Be₂Si (Fm-3m) was studied in PBE, where its atomic volume equals 12.3 Å3/atom.
Zr2Ni3Si (P63/mmc) was studied in the RPA on formation and cohesion (on PBEsol's orbitals) (remark: from hcp Zr), where its energy of formation from the elements within the RPA equals -0.63 eV/atom.
Within r2SCANh, ThNH (R-3m) is found to have a calculated bandgap of 2.67 eV.
In the lab, NaClO4 (Cmcm) shows a formation enthalpy of -383.3 kJ/mol, or -0.6621 eV/atom (298.15 K, evaluated thermochemical table). orthorhombic NaClO₄ was studied in r2SCAN, where its formation energy from the elements equals -0.65 eV/atom.
BaRu₃Sn₆ (Cmcm) was studied in r2SCAN, where its formation energy from the elements equals -0.31 eV/atom.
Within r2SCAN+rVV10, ordered Sn₀.₅Ge₀.₅S (P2₁/c) is found to have a formation energy from the elements of -0.40 eV/atom.
Within r2SCAN, Fe₂CoIr (P4/mmm) is found to have a formation energy from the elements of -0.19 eV/atom.
Measurements on CsMnBr3 (P63/mmc) find an ordered moment of 3.3 μB (for Mn, extrapolated to 0 K, by neutron scattering). Within PBE, CsMnBr₃ (P6₃/mmc) is found to have a highest magnetic moment on any atom of 4.37 μB, a saturation magnetization of 0.00 T and a ferromagnetic stabilization energy relative to the lowest competing magnetic order of -50 meV per magnetic atom.